Computed values

LaY$_{4}$LuO$_{9}$ (Cm, monoclinic), nitrogen-on-oxygen substitution (next to 2 La and 3 Y), 1/27 substitution; GGA-PBEsol; net spin magnetic moment per cell: 1 μB; highest spin moment of any atom: 0.681 μB
MgAl$_{2}$Se$_{4}$, indium-on-aluminum substitution in a sheet, 1/8 substitution; HISS; conduction band minimum below the vacuum level: 3.43 eV
K$_{6}$CdTe$_{4}$ (P6$_{3}$mc, hexagonal), neutral missing potassium atom (9-fold site), 44-atom cell, μ$_{i}$ = μ$_{i}$(pure element); PET-OMat-S (machine-learned potential); defect formation energy: 1.75 eV
Sc$_{2}$BiSbTe$_{6}$, bromine-on-tellurium substitution (site 1 of 6) in a sheet, 1/12 substitution; LAK (remark: doubtful); vacuum work function: 4.43 eV
MnIr$_{3}$Al$_{2}$ (P4/mmm, tetragonal), neutral missing aluminum atom, 24-atom cell, μ$_{i}$ = μ$_{i}$(pure element); GGA-PBEsol; defect formation energy: 3.34 eV
Nb$_{2}$Te (P4/nmm, tetragonal), neutral interstitial hydrogen atom, 24-atom supercell; rVV10; N(E) within ~0.4 eV of E$_{F}$: 0.694 states/eV per atom
HfZrIr$_{3}$W (R3m, rhombohedral); r2SCAN meta-GGA (remark: doubtful: the cell and its end members may not have kept one structure); ΔE$_{mix}$ vs. F$\bar{4}$3m HfZrW$_{4}$ and F$\bar{4}$3m HfZrIr$_{4}$: -112.7 meV per atom
Mg$_{2}$PbSnTe$_{4}$ (P2/m, monoclinic); BEEF-vdW; ΔH$_{f}$: -0.56 eV per atom
Sc$_{2}$Te$_{3}$ (R$\bar{3}$, rhombohedral); GGA-PBEsol (remark: doubtful: the gap is so narrow that the bands may be inverted); average electron effective mass: 0.91 mₑ
SnZnTe$_{2}$ (P6$_{3}$mc, hexagonal), 2D slab, 2-layer stack; r2SCAN meta-GGA (remark: doubtful); conduction band minimum below the vacuum level: 5.56 eV
Zr$_{4}$RuN$_{2}$ (Cmcm, orthorhombic), hafnium-on-zirconium substitution (next to 2 N and 2 Ru), 1/16 substitution; optB86b-vdW; N(E) within ~0.4 eV of E$_{F}$: 0.510 states/eV per atom
ZrTi$_{3}$Mn$_{2}$ (P4/mmm, tetragonal); optB88-vdW (remark: doubtful: it includes the strain energy of another functional's geometry); ΔH$_{f}$: -0.21 eV per atom
BaAg$_{2}$SiSe$_{2}$Te$_{2}$ (C2, monoclinic), neutral missing barium atom, 32-atom cell, μ$_{i}$ = μ$_{i}$(pure element); r2SCAN+SOC (remark: doubtful: it includes the strain energy of another functional's geometry); defect formation energy: 5.50 eV
Nb$_{3}$W$_{4}$Mo$_{4}$, thin (100)-oriented layer, with a thickness of about 14 Å, orientation given in the ordered crystal's own axes; HISS; vacuum work function: 4.47 eV
palmierite-type Sr$_{3}$V$_{2}$O$_{8}$, indium-on-strontium substitution (10-fold site), 16.7% In-doped; HSE06 hybrid DFT (remark: doubtful); calculated widest band gap in the vicinity of the Fermi level: 1.824 eV; net spin magnetic moment per cell: 0.500 μB; highest spin moment of any atom: 0.239 μB; vs expt.: undoped Sr3V2O8 (R-3m): band gap 3.45 eV (powder, 295 K, UV-visible diffuse reflectance)
Mg$_{3}$Pt$_{2}$PdGa$_{3}$ (P$\bar{6}$2m, hexagonal), (10$\bar{1}$0)-oriented surface, 12.0 Å thick film; HSE06 hybrid DFT (remark: doubtful: it includes the strain energy of another functional's geometry); specific surface energy: 1.26 J m-2